At the GGA-PBE level, Ga2AlPAs2 (space group P3m1) (remark: doubtful) shows a total (electronic + ionic) dielectric constant of 13.8. According to SevenNet-l3i5 (machine-learned potential), the titanium tantalum niobium carbide TiTaNbC3 (space group I4mm) has a G_Hill of 172.3 GPa, a polycrystalline Young's modulus (Hill) of 431.1 GPa, a single-crystal elastic constant C11 of 508.5 GPa, a single-crystal elastic constant C12 of 229.7 GPa, a single-crystal elastic constant C13 of 130.4 GPa and a single-crystal elastic constant C33 of 595.5 GPa. At the GGA-PBEsol level, HfTa (space group Cmmm) (+4.5% shear strain between [001] and [010]) shows a calculated electronic band gap of 0.00 eV. According to PBE+U, the chromium vanadium oxide CrVO3 (space group R3c) has a lattice parameter along the a axis of 5.099 Å and a c-axis length of 13.97 Å. According to GGA-PBE, Cd2NF (space group P-3m1) (fixed Ca2NF cell) has a calculated electronic band gap of 0.00 eV. In experiments on unstrained Cd2NF (alloy, Fm-3m), the optical gap is 2.48 eV (298 K, UV-vis diffuse reflectance). According to HSE06@PBE, the gold aluminum sulfide AuAlS3 (space group Cc) has a calculated electronic band gap of 0.98 eV. According to WC, PbGeP2 (space group R3m) (at 1.5 GPa) has a calculated electronic band gap of 0.00 eV. At the GGA-PBEsol level, a sheet of TiSnS4 (+1% biaxial strain in its plane) (remark: doubtful: the gap is so narrow that the bands may be crossed or inverted) shows a calculated direct band gap of 0.598 eV. At the r²SCAN level, hcp elemental iron (space group P6_3/mmc) (remark: without LO-TO splitting) shows a highest optical phonon frequency at Γ of 339 cm⁻¹. According to GGA-PBE, Heusler MnNi2Al (uniaxial strain ε = +3% along [001]) has a total magnetic moment per atom of 1.01 μB/atom. According to r2SCAN+rVV10, AlB2N3 (space group R32) (at 0.5 GPa) has an atomic volume of 9.8 Å³ per atom. According to r²SCAN, YAl3C3 (space group P63/mmc) has an atomic volume of 12.5 Å³ per atom. At the GGA-PBEsol level, MnVNP (space group Cc) (-1.6% equibiaxial strain in (001)) shows an energy difference ΔE with respect to the unstrained lattice of 4.490 meV atom⁻¹ and a mean in-plane stress σ∥ (positive = tensile) of -3.887 GPa. At the GGA-PBEsol level, CdZnS2 (space group P3m1) shows a min. optical phonon freq. at Γ (imag. as negative) of 51.31 cm⁻¹, a relative permittivity εr (electronic contribution, averaged over directions) of 6.180 and an isotropically averaged refractive index n(λ → ∞) of 2.486. At the RPBE level, the Fe-Cu-Ni compound Fe2CuNi5 (space group Pmmm) shows a total magnetic moment per atom of 1.13 μB/atom. At the TPSS level, bcc elemental tantalum shows a density of states within about 0.2 eV of the Fermi energy of 1.349 states/eV per atom, an unscreened plasma energy averaged over polarisation directions of 8.931 eV and a (ρλ)_avg over directions of 4.224 10⁻¹⁶ Ω m². When it is measured, the plasma energy is 6.2 eV. According to GGA-PBE, YInO3 (space group R32) has a G_Hill of 57.15 GPa, a polycrystalline Young's modulus (Hill) of 151.3 GPa, a single-crystal elastic constant C11 of 242.6 GPa, a single-crystal elastic constant C12 of 123.2 GPa and a single-crystal elastic constant C13 of 98.02 GPa. At the GGA-PBEsol level, the cerium praseodymium hydride CePrH4 (space group R-3m) shows a formation energy per atom of -0.56 eV per atom. At the revPBE+D3(BJ) level, a sheet of ordered In0.75Ga0.25Se0.75S0.25 (under an in-plane biaxial strain of +1.2%) (remark: doubtful) shows a directionally averaged hole effective mass (harmonic mean) of 5.193 m0. At the PBE+D3(BJ) level, gray tin (elemental tin) shows an atomic volume of 35.8 Å³ per atom. When Sn (Fd-3m) is measured, the volume is 34.19 Å³/atom (diffraction). At the GGA-PBEsol level, defect chalcopyrite zinc indium selenide (biaxially strained by +2% in the (001) plane, cell otherwise fixed) shows an average nearest-neighbor distance of 2.517 Å, a minimum first-shell distance around Se of 2.477 Å and a d_max from Se to its first coordination shell of 2.618 Å. At the GGA-PBE level, chalcopyrite magnesium silicon diphosphide (+3% equibiaxial strain in (001)) shows a min. optical phonon freq. at Γ (imag. as negative) of 127.8 cm⁻¹. At the GGA-PBEsol level, HfSi3O8 (space group Fmm2) (remark: doubtful) shows a directionally averaged hole effective mass (harmonic mean) of 1.861 m0. According to r²SCAN, zinc-blende AlAs (space group F-43m) (+2.25% biaxial strain in the (001) plane) has an energy difference ΔE with respect to the unstrained lattice of 8.148 meV atom⁻¹ and a mean in-plane stress σ∥ (positive = tensile) of 2.509 GPa.